{"formula": "TaNb2(001) surface", "sg": "I4/mmm", "case": "19.7 Å film", "xc": "MS-PBEl", "remark": "doubtful: it includes the strain energy of another functional's geometry", "γ_surf [J/m^2]": 2.41}
{"formula": "SnNi2Se3", "sg": "P-3m1", "xc": "WC", "remark": "doubtful: it includes the strain energy of another functional's geometry", "E_form [eV per atom]": -0.28}
{"formula": "InGa3TeSe3", "sg": "Cm", "case": "freestanding sheet, 2 layers", "xc": "rVV10", "remark": "doubtful", "valence band maximum below the vacuum level [eV]": 5.55}
{"formula": "Hf4Zr4Ir4Co3Ni", "sg": "P-43m", "xc": "hybrid DFT (HSE06)", "remark": "not the ground state", "calculated bandgap [eV]": 0.00}
{"formula": "HfTiSi", "case": "(101) film, about 10 Å thick (on the ordered crystal's own axes), with Zr for the outermost Ti", "xc": "hybrid DFT (HSE06)", "electronic density of states near the Fermi level (within about 0.2 eV) [states/eV per atom]": 0.650}
{"formula": "Mg3Y3Pd2Au", "case": "(10-10)-oriented film, about 13 Å thick (on the ordered crystal's own axes)", "xc": "DFT (PBEsol)", "calculated bandgap [eV]": 0.00}
{"formula": "BeCdSn2As4(100) surface", "sg": "I-4", "case": "11.6 Å film", "xc": "hybrid DFT (HSE06)", "calculated lowest direct band-gap energy E_dir [eV]": 1.209}
{"formula": "NbWTi2O8", "sg": "Cmm2", "case": "neutral niobium-on-titanium antisite defect (Nb_{Ti}) (site 2 of 2), 24-atom cell", "xc": "DFT (r2SCAN)", "electronic density of states near the Fermi level (within about 0.4 eV) [states/eV per atom]": 0.376}
{"formula": "Ca10N4Se3S", "sg": "P1", "xc": "DFT (r2SCAN)", "volume per atom [Å^3/atom]": 21.5}
{"formula": "In2GaTe2Se(100) surface", "sg": "Imm2", "case": "8.4 Å film", "xc": "MS-PBEl", "remark": "doubtful: it includes the strain energy of another functional's geometry", "γ_surf [J/m^2]": 0.23}
{"formula": "MgNi6Ga8", "sg": "R-3", "xc": "DFT (r2SCAN)", "electronic density of states near the Fermi level (within about 0.4 eV) [states/eV per atom]": 0.305}
{"formula": "Ga2Al4P3Sb3", "sg": "P-4m2", "case": "neutral P-on-Al antisite (site 1 of 2), 24-atom cell", "xc": "PBEsol0", "remark": "doubtful", "total magnetization of the cell [μ_B]": 0.500, "largest local spin magnetic moment μ_spin [μ_B]": 0.068}
{"formula": "LaCoGe3", "sg": "I4mm", "case": "substitutional tin impurity at the germanium site (Sn_{Ge}) (5-fold site), 1 in 15", "xc": "SG4", "electronic density of states near the Fermi level (within about 0.4 eV) [states/eV per atom]": 0.406}
{"formula": "Pd8AuZn2", "sg": "C2/m", "xc": "mBEEF", "remark": "doubtful: it includes the strain energy of another functional's geometry", "E_form [eV per atom]": -0.28}
{"formula": "La6IrSn2(10-10) surface", "sg": "P-62m", "case": "22.0 Å film", "xc": "HISS", "E_vac − E_F [eV]": 2.49}
{"formula": "Y4CuIn(010) surface", "sg": "P21/m", "case": "10.4 Å film", "xc": "PET-OMat-S (machine-learned potential)", "γ_surf [J/m^2]": 0.98}
{"formula": "Pb3SSeTe(100) surface", "sg": "C2/m", "case": "19.5 Å film", "xc": "DFT (LDA)", "calculated bandgap [eV]": 0.41}
{"formula": "Sc4CS3(100) surface", "sg": "I4/mmm", "case": "5.0 Å film", "xc": "hybrid DFT (HSE06)", "calculated bandgap [eV]": 0.00}
{"formula": "La2RhSn4(110) surface", "sg": "Amm2", "case": "4.8 Å film", "xc": "BEEF-vdW", "electronic density of states near the Fermi level (within about 0.2 eV) [states/eV per atom]": 0.639}
{"formula": "Ti2Mo6CN3", "sg": "C2", "xc": "DFT (r2SCAN)", "unit-cell edge length a [Å]": 6.007, "b [Å]": 7.946, "c lattice constant [Å]": 6.030}
{"formula": "K2AgVS4(010) surface", "sg": "Fddd", "case": "6.4 Å film", "xc": "HISS", "calculated lowest direct band-gap energy E_dir [eV]": 2.768}
{"formula": "Ge7Si9", "sg": "Cm", "case": "P substituting for Si (site 7 of 9), 3.7% P", "xc": "vdW-DF2", "remark": "doubtful: the result may owe much to the strain of another method's geometry", "calculated largest gap near E_F [eV]": 0.565}
{"formula": "Bi2Si2O7", "sg": "C2/m", "xc": "DFT (r2SCAN)", "volume per atom [Å^3/atom]": 13.9}
{"formula": "BaGaAl(11-20) surface", "sg": "P-6m2", "case": "13.3 Å film", "xc": "hybrid DFT (HSE06)", "E_vac − E_F [eV]": 3.21}
{"formula": "TiIn", "case": "(001)-oriented film, about 10 Å thick ({10-10} on the underlying hexagonal axes), with Cd for the outermost In", "xc": "DFT (r2SCAN)", "remark": "doubtful", "E_vac − E_F [eV]": 4.32}
{"formula": "Sr2ZnPBi", "sg": "Cmc21", "case": "Te substituting for P, 16.7% Te", "xc": "hybrid DFT (HSE06)", "calculated largest gap near E_F [eV]": 0.318, "calculated electronic gap between occupied and empty levels [eV]": 0.000}
{"formula": "rhombohedral perovskite LaNiO3(11-20) surface", "case": "8.1 Å film", "xc": "hybrid DFT (HSE06)", "remark": "doubtful", "calculated bandgap [eV]": 0.44, "observed": "bulk LaNiO3 (R-3c): band gap = 0 eV (a metal, no gap)"}
{"formula": "InGa4Al(100) surface", "sg": "C2/m", "case": "6.8 Å film", "xc": "DFT (PBEsol)", "γ_surf [J/m^2]": 0.51}
{"formula": "Ti3Ga5", "sg": "Pmmm", "case": "substitutional manganese impurity at the titanium site (Mn_{Ti}) (next to 8 Ga and 4 Ti), 1 in 12", "xc": "PET-OMat-S (machine-learned potential)", "substitution energy E_sub [eV]": 0.89}
{"formula": "NiTe", "sg": "R3m", "case": "freestanding sheet, 3 layers", "xc": "HSE06+D3(BJ)", "electronic density of states near the Fermi level (within about 0.2 eV) [states/eV per atom]": 0.528}
{"formula": "SrZnO2(11-20) surface", "sg": "R-3m", "case": "3.8 Å film", "xc": "hybrid DFT (HSE06)", "calculated lowest direct band-gap energy E_dir [eV]": 4.390, "observed": "SrZnO2 (Pnma): band gap = 3.95 eV (nanostructure, optical absorption edge)"}
{"formula": "Zn4HfSnO8", "sg": "P2/m", "case": "neutral hydrogen interstitial defect (H_{i}), 28-atom cell", "xc": "DFT (LDA)", "calculated largest gap near E_F [eV]": 1.793, "calculated electronic gap between occupied and empty levels [eV]": 0.000}